First-principles data

SnGeO4 (Cmmm), V substituting for Ge, 1 in 4
functional: PBE
remark: doubtful: it includes the strain energy of another functional's geometry
energy of substitution: -2.68 eV

B2 potassium chloride, Se-on-Cl substitution (Se$_\text{Cl}$), 1/16 substitution
functional: r2SCAN
cell length a: 3.788 angstrom
⟨d$_{NN}$⟩ (dopant site, 8-fold coordination): 3.346 angstrom
lattice volume change on a per-atom basis: 1.578 %

L21 LuCu$_2$In
functional: PET-OMat-S (machine-learned potential)
average volume per atom: 17.4 Å³/atom
experiment: volume 17.24 Å³/atom (diffraction)

HgCd$_2$ZnO$_4$ (11-20) (P3m1), slab thickness = 3.5 Å
functional: PBEsol
electron affinity χ: 4.18 eV

Ni2Ge (P63/mmc)
functional: PBE
average volume per atom: 11.9 Å³/atom

Nb$_2$TiC$_3$ (P-3m1), N-on-C substitution (N$_\text{C}$) (next to 6 Nb), N doping level: 16.7%
functional: rev-vdW-DF2
electronic density of states near the Fermi level (within about 0.4 eV): 0.372 states/eV per atom

TiNbO$_4$ (100) (I-4m2), slab thickness = 7.8 Å
functional: PBEsol
average nearest-neighbor distance ⟨d$_{NN}$⟩: 1.875 angstrom
slab thickness between the outermost nuclei: 6.181 angstrom
shortest interatomic distance: 1.779 angstrom

zirconium titanate (Pmc2$_1$)
functional: PBEsol
average volume per atom: 18.4 Å³/atom

SnBiSbSe$_4$ (R3m), sheet, layer number N = 1
functional: PBE0
remark: doubtful: the step to a band edge, which was taken from another method's bands, may not hold here
valence band maximum below the vacuum level: 6.03 eV

SnGe$_3$ (R3m), Sb-on-Ge substitution (Sb$_\text{Ge}$) (next to 4 Ge), +0.5% biaxial strain in the (0001) plane (cubic {111}), 1 in 21 substituted
functional: PBEsol
electronic density of states near the Fermi level (within about 0.4 eV): 0.146 states/eV per atom

GeSi5N8 (Pm), In substituting for Si (site 5 of 5), 1 in 15
functional: rev-vdW-DF2
remark: doubtful: it includes the strain energy of another functional's geometry
energy of substitution: 5.85 eV

Ba$_2$SnGe$_5$ (Amm2)
functional: r2SCAN
remark: doubtful: it includes the strain energy of another functional's geometry
enthalpy of mixing ΔH$_{mix}$ from the P63/mmc end members BaSn$_3$ and BaGe$_3$: 19.36 meV/atom

Sn3Si3N8 (Pm), Al substituting for Si (site 1 of 3), 1 in 6
functional: PBEsol
remark: doubtful
net spin magnetization integrated over the cell: 0.101 Bohr magnetons
maximum atom-resolved spin moment: 0.105 Bohr magnetons

w-boron nitride (10-10), slab thickness = 6.6 Å
functional: PET-OMat-S (machine-learned potential)
γ$_{surf}$: -0.59 J m⁻²

alpha-cristobalite-like carbon dioxide (P4$_1$2$_1$2), neutral Li at an interstitial site (Li$_\text{i}$), calculated in a cell of 24 atoms
functional: mBJ
net spin magnetization integrated over the cell: 1 Bohr magnetons
maximum atom-resolved spin moment: 0.346 Bohr magnetons

Ti$_4$Pt$_4$Sn$_3$Pb (P-43m)
functional: PBEsol
effective mass of electrons: 0.60 mₑ